DFT results

formula; space group; system; theory; remark; result; experimental value
WSeS; -; two-dimensional structure; PBE; doubtful; electron affinity 3.56 eV; -
monoclinic AlGa5N6; Cm; (001)-plane biaxial strain: +2.4%, cell clamped out of plane; PBE; -; "harmonic average of the effective mass of holes over crystal directions 0.407 m_0; energy difference ΔE with respect to the unstrained lattice 17.54 meV atom⁻¹; avg. in-plane stress (+ = tension) 9.577 GPa"; -
monoclinic ordered Ta0.25Nb0.75O2; C2/m; -; MACE-MPA-0 (machine-learned potential); without LO-TO splitting; highest Γ-point phonon frequency 615 1/cm; -
rhombohedral GaP; R-3m; -1% (11-20) biaxial strain; r2SCAN; -; "energy difference ΔE with respect to the unstrained lattice 2.477 meV atom⁻¹; avg. in-plane stress (+ = tension) -1.982 GPa"; -
CdZn4S5; I-4m2; -; Stillinger-Weber (force field); without LO-TO splitting; highest Γ-point phonon frequency 465 1/cm; -
tetragonal SrSi2; -; [001] axis strained uniaxially by +2.4%; PBEsol; -; average volume per atom 22.3 Å3/atom; unstrained SrSi2 (I41/amd): volume 22.63 Å³/atom (diffraction)
rhombohedral ordered Cd0.75Mg0.25S0.375Se0.625; R3m; -; PET-OMAD-S (machine-learned potential); -; average volume per atom 20.8 Å3/atom; -
rhombohedral ordered Cd0.5Zn0.5Se0.5Te0.5; R3m; -; MACE-MPA-0 (machine-learned potential); -; average volume per atom 29.8 Å3/atom; -
rhombohedral CdPbTe2; R-3m; [0001] axis strained uniaxially by +2.4%; r2SCAN; -; "a 4.426 angstrom; c 22.37 angstrom; D_calc 7.545 g/cc; nearest-neighbor distance averaged over all atoms 3.117 angstrom; shortest Te–X distance (X in the first shell) 3.069 angstrom; maximum first-shell bond length around tellurium 3.263 angstrom"; -
hexagonal MoZrTe4; P-6m2; -; rVV10; -; average volume per atom 29.1 Å3/atom; -
tetragonal TaFeLiO4; P4122; -; PBE+U; -; average volume per atom 11.7 Å3/atom; -
tetragonal TaVO4; I41md; -; PET-OMat-S (machine-learned potential); -; average volume per atom 11.5 Å3/atom; -
rhombohedral Al3Ni2Co2; R-3m; +2.4% (0001) biaxial strain; PBEsol; -; "a 2.712 angstrom; maximum first-shell bond length around cobalt 2.712 angstrom"; -
rock-salt LaS; Fm-3m; -; PBEsol; -; "D_calc 5.796 g/cc; nearest-neighbor distance averaged over all atoms 2.904 angstrom; a 5.808 angstrom; mean distance d_avg of the 6 nearest atoms from the La site 2.904 angstrom"; density 5660 kg/m³, a = 5.854 Å
monoclinic In2ScYN4; Pm; -; PBEsol; -; calculated smallest direct gap 1.181 eV; -
trigonal ordered MoS0.5SeTe0.5; P3m1; +1.5% (0001) biaxial strain; HSE06@PBE; -; calculated E_gap 0.78 eV; -
orthorhombic ordered Zr0.75Hf0.25O2; Amm2; [100] axis strained uniaxially by -1%; PBE; -; average volume per atom 11.4 Å3/atom; -
NbSSe; -; two-dimensional structure; PET-MAD-S 1.6 (machine-learned potential); -; enthalpy of formation -1.10 eV/atom; -
trigonal ordered CuGa0.5Al0.5O2; P-3m1; -; GW (G₀W₀@PBEsol); -; calculated E_gap 2.56 eV; CuGa0.5Al0.5O2 (alloy, R-3m): band gap 2.84 eV (optical absorption)
cubic PbS; Fm-3m; at the lattice parameters of PbSe; PET-OMAD-S (machine-learned potential); -; B0 37 GPa; unstrained PbS (galena, Fm-3m): bulk modulus 59.3 GPa (single crystal, 298 K, from single-crystal elastic constants)
Zr4Pt3NiGe4; R3m; -; r2SCAN; -; enthalpy of formation -1.05 eV/atom; -
AgYSe2; P3m1; -; SevenNet-l3i5 (machine-learned potential); -; B0 40 GPa; -
trigonal ordered GaTe0.125Se0.875; P3m1; -0.8% (0001) biaxial strain; HSE06@PBE; -; calculated E_gap 1.23 eV; -
rhombohedral Bi; R-3m; -; PBEsol; doubtful: it includes the strain energy of another functional's geometry; energy relative to the C2/m phase -19.62 meV atom⁻¹; -
orthorhombic CuCoFe2; Pmmm; -; BLYP; -; "DOS within ~0.4 eV of EF 0.980 states/eV per atom; spin polarization P close to the Fermi level -31.07 %; highest spin moment of any atom 2.493 Bohr magnetons"; -
cubic LaSe; Fm-3m; at the lattice parameters of LaS; PET-MAD-S 1.6 (machine-learned potential); without LO-TO splitting; highest Γ-point phonon frequency 195 1/cm; -
SnBiSbSe4; -; sheet; HSE06@PBE; -; calculated smallest direct gap 1.118 eV; -
cubic GaEu3O; Pm-3m; -; SevenNet-0 (machine-learned potential); -; average volume per atom 24.5 Å3/atom; -
rhombohedral FeBiO3; R3m; at 12 gigapascals; r2SCAN; doubtful; net spin moment 0.69 μB/atom; FeBiO3 (perovskite): saturation moment per atom 0.01 μB (in a saturating field, 5 K, weak ferromagnetism of canted antiferromagnet, epitaxial film, SQUID magnetometry)
monoclinic HfS2; P21/c; -; PBEsol; -; "G_Hill 43.66 GPa; VRH-averaged elastic modulus E 109.5 GPa"; -
cubic NbHfLaKO6; F-43m; at 2.5 gigapascals; PBEsol; -; "D_calc 6.937 g/cc; nearest-neighbor distance averaged over all atoms 2.164 angstrom"; -
ZrMoN2; P-6m2; -; PBEsol; -; frequency of the lowest Γ-point optical mode (negative values denote imaginary frequencies) 142.8 1/cm; -